Task: estimate the r2SCAN result for C9Nb4Yb2Zr4 (#166).
Answer: average volume per atom 13 A^3/atom

Task: estimate the r2SCAN+rVV10 result for LiSn2Te3 (#164).
Answer: average volume per atom 29 A^3/atom

Q: What does HSE06+D3 give for Al2S3 (R3m)?
A: The average volume per atom is 19 A^3/atom.

Task: estimate the r2SCAN+rVV10 result for Li4CuGa2SbS8 (Pmn21).
Answer: average volume per atom 20 A^3/atom

Q: What does r2SCAN give for La4CdGa3 (Cm)?
A: The average volume per atom is 29 A^3/atom.

Q: What does r2SCANh give for Sb4Sr11Te5 (#9)?
A: The average volume per atom is 37 A^3/atom.

Q: What does r2SCAN give for BaCs2O4Si (#14)?
A: The average volume per atom is 20 A^3/atom.

Q: What does r2SCAN give for BaZnSi (I41md)?
A: The average volume per atom is 27 A^3/atom.
Measurements on BaZnSi (P63/mmc) find a volume of 26.90 Å³/atom (diffraction).

Q: What does r2SCAN+rVV10 give for LiMgNaSbSe4Tl (#160)?
A: The average volume per atom is 25 A^3/atom.

Task: estimate the r2SCAN+rVV10 result for F2MoO4Sn (#11).
Answer: average volume per atom 12 A^3/atom

Task: estimate the BEEF-vdW result for Nb3Ru (#225).
Answer: average volume per atom 17 A^3/atom

Q: What does r2SCAN give for Cu2In6Ni (#164)?
A: The average volume per atom is 20 A^3/atom.

Task: estimate the r2SCAN result for GePtZr (#216).
Answer: average volume per atom 20 A^3/atom
In experiments on GePtZr (Pnma), the volume is 16.91 Å³/atom (295 K, diffraction).

Task: estimate the r2SCAN result for Cu3Er8Os5 (#123).
Answer: average volume per atom 19 A^3/atom

Task: estimate the r2SCAN result for As5STh3 (#12).
Answer: average volume per atom 24 A^3/atom

Task: estimate the r2SCAN result for CoPSc (#62).
Answer: average volume per atom 14 A^3/atom

Task: estimate the r2SCAN+rVV10 result for Cs2PdSn4 (Ccce).
Answer: average volume per atom 42 A^3/atom

Q: What does r2SCAN give for CoIrSi (#62)?
A: The average volume per atom is 12 A^3/atom.

Q: What does r2SCAN+rVV10 give for Cs2Au (R-3m)?
A: The average volume per atom is 65 A^3/atom.

Task: estimate the r2SCAN result for C2HfTa (#141).
Answer: average volume per atom 12 A^3/atom

Q: What does r2SCAN give for Bi16NiO56PtTi14 (#5)?
A: The average volume per atom is 13 A^3/atom.

Task: estimate the HSE06 result for O48SnSr15Ti16 (#42).
Answer: average volume per atom 12 A^3/atom

Task: estimate the r2SCAN result for FeNi2Zn (#225).
Answer: average volume per atom 12 A^3/atom

Q: What does HSE06+D3 give for Cs2NaLi4SbTe2 (R3m)?
A: The average volume per atom is 28 A^3/atom.

Q: What does r2SCAN+rVV10 give for Sc3Sb2Se (Immm)?
A: The average volume per atom is 24 A^3/atom.

Q: What does r2SCAN give for MgPt5Si (#123)?
A: The average volume per atom is 15 A^3/atom.

Task: estimate the r2SCAN result for Y7Rh2Te2 (Imm2).
Answer: average volume per atom 27 A^3/atom

Task: estimate the r2SCAN+rVV10 result for CuIn3Se5 (#6).
Answer: average volume per atom 26 A^3/atom

Q: What does r2SCAN give for Pd2AsP2Se (P21212)?
A: The average volume per atom is 19 A^3/atom.

Q: What does r2SCAN give for Au2Hg2Pd9Sb2Sn (#65)?
A: The average volume per atom is 18 A^3/atom.

Q: What does r2SCAN give for AuCsSn15Te15 (#1)?
A: The average volume per atom is 34 A^3/atom.

Task: estimate the HSE06+D3 result for LaTiO2N (P212121).
Answer: average volume per atom 12 A^3/atom